TASK predicts that wurtzite GaP has a calculated band gap of 2.28 eV. Experimentally, GaP (P63mc) has a band gap of 2.19 eV (nanostructure, film, 10 K, photoluminescence excitation).
PBEsol gives ordered Hf₀.₅Ti₀.₅Li in P4mm a formation energy of 0.13 eV/atom.
MS-B86bl gives h-Al₂Ti a volume of 16.0 Å³/atom. When Al2Ti (Cmmm) is measured, the volume is 16.09 Å³/atom (diffraction).
PBEsol gives BiDy₄Pt₄Sb₃ in P4̄3m a volume of 23.6 Å³/atom.